Computed values

1. Ge8 Yb3 (P-1): r2SCAN volume 21 Å³/atom; vs measured: volume 21.10 Å³/atom (diffraction)
2. Hf2 Pt2 Sc1 (P4/mbm): r2SCAN volume 19 Å³/atom
3. Ca1 O1 Si1 Sr2 (P4/mmm): r2SCAN volume 24 Å³/atom
4. In4 La1 Rh1 (Cmcm): r2SCAN volume 24 Å³/atom
5. C1 Cl1 Np1 (C2/m): r2SCAN+rVV10 volume 21 Å³/atom
6. Rb6 Te4 Zn1 (P6₃mc): r2SCAN+rVV10 volume 42 Å³/atom
7. Pd5 Zn4 Zr1 (P4/mmm): r2SCAN volume 15 Å³/atom
8. WMnPt2 (P4/mmm): r2SCAN volume 15 Å³/atom
9. Cs1 F6 Na2 Pu1 (R3): r2SCAN volume 17 Å³/atom
10. Li2 S2 Se1 Si1 (Cmc2₁): r2SCAN volume 21 Å³/atom
11. Cu1 Ni1 (Cmmm): r2SCAN volume 11 Å³/atom
12. Cu1 Zn5 Zr6 (Immm): r2SCAN volume 18 Å³/atom
13. P1 Se1 Ti1 (Immm): r2SCAN volume 17 Å³/atom
14. Ca2NpMoO6 (P21/c): r2SCAN+U volume 13 Å³/atom
15. Cu2PdBr8 (C2/m): r2SCAN+U+rVV10 volume 29 Å³/atom
16. Cu4 Ga3 La2 Mg1 (P-4m2): r2SCAN volume 19 Å³/atom
17. C3 Mo2 Pr2 (P2₁/c): r2SCAN volume 16 Å³/atom; vs measured: volume 15.66 Å³/atom (diffraction)
18. ordered Hf₀.₅Zr₀.₅AgGe₂ (P4mm): r2SCAN volume 18 Å³/atom
19. Co1 Ir1 Zn6 (Pmm2): r2SCAN volume 13 Å³/atom
20. Cs2EuNb6Br18 (R-3): r2SCAN+rVV10 volume 29 Å³/atom
21. Tl2PbMgBr6 (P21/c): r2SCAN+rVV10 volume 32 Å³/atom
22. BaPdGa (Pbcm): r2SCAN volume 25 Å³/atom
23. CeEuPt2Ge4 (Amm2): r2SCAN volume 21 Å³/atom
24. Cl6 Ge2 Pb1 (C2/c): r2SCAN+rVV10 volume 27 Å³/atom